DFT results

V$_{2}$Mg$_{3}$O$_{8}$ (Cmce), W replacing vanadium by the study of a defect (r²SCAN, along one configuration coordinate) → defect emission linewidth (FWHM) at T = 300 K 0.70 eV, defect Huang-Rhys factor S 10.9
(112) PtMg$_{2}$Ge$_{2}$ surface (C2/m) by DFT (r2SCAN) → E$_{surf}$ 0.90 J/m²
CaMoO3 (Pnma), (110) surface by r²SCAN+U → NH$_{3}$ adsorption energy at a metal or metalloid cation site -1.42 eV
ZnCdSi$_{2}$P$_{4}$ (I$\bar{4}$), Br interstitial by the study of a defect (r²SCAN, against HSE06's band edges) → defect formation energy at mid-gap under the most favorable growth conditions 4.04 eV, ΔE$_{f}$ of the interstitial (E$_{F}$ at mid-gap, μ of the pure element) 2.78 eV
MgTi5Ga3 (P63/mcm), (10-10) surface by DFT (r2SCAN) (remark: on the Ti2Ga side of (10−10), nearest to Ti) → energy barrier for H$_{2}$O dissociation from the molecularly adsorbed state (r²SCAN) 0.22 eV, DFT-r2SCAN transition-state energy for bond cleavage in H$_{2}$O -0.603 eV
Ga$_{2}$V$_{4}$N (I4$_{1}$/amd) by DFT (r2SCAN) → mean atomic volume 12.7 Å³ per atom
InBi$_{3}$S$_{6}$ (R3m) by hybrid DFT (HSE06) → calculated minimum direct band gap 1.35 eV, calculated band gap in the presence of spin-orbit coupling 0.71 eV
sulvanite-type VCu$_{3}$Te$_{4}$ (P$\bar{4}$3m) by DFT (r2SCAN) → high-frequency dielectric constant 10.67
LiMn4O8 (Cm) by r²SCAN+U → bulk elastic modulus 119 GPa
Pt$_{2}$Tb$_{3}$Si$_{3}$ (Cmcm) by DFT (r2SCAN) → mean atomic volume 19.7 Å³ per atom
La$_{2}$PbTe$_{4}$ (I$\bar{4}$2d) by DFT (r2SCAN) → crystal density 7.07 g cm⁻³, energy above the lowest-energy combination of other phases 41 meV/atom, cohesion energy 4.27 eV/atom
Sr$_{2}$OTe (P4/nmm) by r²SCAN+rVV10 → bulk elastic modulus 49 GPa
AlCu (P4/nmm) by DFT (r2SCAN) → ΔH$_{f}$ -0.14 eV/atom [expt.: AlCu (C2/m): formation enthalpy = -9.8 kcal/mol, or -0.212 eV/atom (298 K)]
Nb4WSi3 (I4/mcm), (101) surface by DFT (r2SCAN) → E$_{vac}$ − E$_{F}$ 4.20 eV
C54 TiSi$_{2}$ by r²SCAN, harmonic → r2SCAN wavenumber of the lowest Γ-point optical phonon (negative when imaginary) 197 cm^-1, max. phonon frequency at q = 0 (r2SCAN, without NAC) 442 cm^-1, lowest r2SCAN phonon frequency at zone-boundary points q = G/2 (negative if imaginary) 125 cm^-1, softest unstable phonon frequency calculated with the r2SCAN functional (negative, or 0 if there is none) 0 cm^-1, maximum phonon frequency (r2SCAN) 442 cm^-1, mean vibrational frequency from the r²SCAN functional 281 cm^-1
(101) Ni$_{2}$Si surface (I4/mmm), without spin polarization by DFT (r2SCAN) → E$_{surf}$ 1.58 J/m²
GeSi15S32 (I-4) by B3LYP → ΔH$_{f}$ -0.67 eV/atom
NaF (F$\bar{4}$3m) by DFT (r2SCAN) → mean atomic volume 16.2 Å³ per atom [expt.: NaF (Fm-3m): volume = 12.49 Å³/atom (341 K, diffraction)]
ZnGeTeO6 (P312) by DFT (r2SCAN) → crystal density 6.19 g cm⁻³, energy above the lowest-energy combination of other phases 9 meV/atom, cohesion energy 4.17 eV/atom
KNd2CuS4 (potassium neodymium copper sulfide) (Cmcm, No. 63) by hybrid DFT (HSE06) (remark: 4f levels left out) → calculated minimum direct band gap 1.86 eV, calculated band gap in the presence of spin-orbit coupling 1.74 eV
Ni$_{4}$Li$_{2}$Si$_{4}$O$_{13}$ (P$\bar{1}$) by r²SCAN+U → mean atomic volume 10.2 Å³ per atom
Cu$_{8}$Ge (I4/mmm) by r²SCAN+rVV10 → magnetization M 0.00 μB/atom
(023) InCaBr$_{3}$ surface (Cmcm) by r²SCAN+rVV10 → E$_{surf}$ 0.27 J/m²
Ga4SnO8 (C2/m), (20-1) surface by the study of adsorption in HSE06 (starting from r²SCAN's structures) → E$_{ads}$ of OH (HSE06) 1.78 eV